DFT results

KI in Fm-3m, at 3 GPa | LDA | m_e*: 0.29 m_0; vs measured: KI (Fm-3m) at ambient pressure: electron mass = 0.536 m_e (polaron mass, low temperature, cyclotron resonance)
monoclinic ordered Al0.5Ga1.5O3 in Cm, monoclinic, uniaxially strained by -1% along [001] | PBE | atomic volume: 10.6 Å³ per atom
diamond (carbon), (001) in-plane biaxial strain of -2% | PBE+D3(BJ) | atomic volume: 5.4 Å³ per atom; vs measured: unstrained C (Fd-3m): volume = 5.67 Å³/atom (303 K, diffraction)
In6Se5S, sheet, +2% uniaxial strain along a shortest lattice vector, other dimensions held | PBEsol (remark: doubtful) | E_vac − E_CBM: 4.53 eV